Crystal; Space group; Case; measured; Theory; Result
orthorhombic ZnSn2O5; Cmcm, #63; -; -; GGA-PBEsol; volume 13.4 Å³/atom
beta-quartz silicon dioxide; -; -; SiO2 (P42/mnm): optical gap = 8.75 eV (single crystal, 290 K, optical absorption threshold); TPSS; calculated E_g^dir 6.237 eV
orthorhombic MgHg2ZnTe4; Pmm2, #25; -; -; MACE-MPA-0 (machine-learned potential); heat of formation -0.43 eV/atom
tetragonal KBa4Sb3O; I4/mcm, #140; -1% strain applied along the [001] axis; -; MACE-MPA-0 (machine-learned potential); "strain energy 0.460 meV per atom; uniaxial stress (+ tensile, − compressive) -0.403 GPa"
rhombohedral KPd2O3; R-3m, #166; -; -; MACE-MPA-0 (machine-learned potential); heat of formation -0.92 eV/atom
ε-indium monoselenide; -; biaxial ε_∥ = -2.4%, (0001) plane; -; PET-OMAD-S+D3(BJ) (machine-learned potential); volume 26.4 Å³/atom
YLuAl2O6; P-3m1; -; -; r²SCAN; electron effective mass 0.40 m_0
perovskite strontium cobaltite; -; biaxially strained by -2.4% in the (001) plane, cell otherwise fixed; -; HSE; calculated bandgap 0.00 eV
trigonal CaMgTe2; P3m1, #156; biaxial ε_∥ = +1.2%, (0001) plane; -; GGA-PBEsol; out-of-plane strain ε_⊥ for the (0001) orientation -1.568 %
AlB2-type lutetium diboride; P6/mmm, #191; -; -; GGA-PBEsol; "density of states N(E) averaged over approximately E_F ± 0.2 eV 0.286 states/eV per atom; average Fermi velocity 6.970 10⁵ m/s"
Hf3SSe5; R3; +1% biaxial strain in the (0001) plane; -; LDA; electron effective mass 0.50 m_0
rhombohedral MgAl; R-3m, #166; -; -; GGA-PBE; volume 19.5 Å³/atom
monoclinic SnSi2O6; C2, #5; -3% strain applied along the [100] axis; -; GGA-PBEsol; "cell parameter a 8.925 Å; b 4.893 Å; cell length c 5.738 Å; mass density 3.590 g cm⁻³; ⟨d_NN⟩ 1.661 Å; shortest O nearest-neighbour distance 1.622 Å"
tetragonal lead titanium oxide; -; +0.8% strain applied along the [001] axis; -; PW91; calculated bandgap 1.96 eV
rhombohedral Hg3Co3B4O12; R3, #146; -; -; r²SCAN; max. atomic spin moment m_s 2.670 μB
hexagonal PbHgSe2; P-6m2, #187; under 1 GPa pressure; -; PBE+D3(BJ); "cell parameter a 4.305 Å; cell length c 16.26 Å; mass density 7.199 g cm⁻³; ⟨d_NN⟩ 2.713 Å; shortest Pb nearest-neighbour distance 2.849 Å; longest Pb bond length in the first coordination shell 2.849 Å"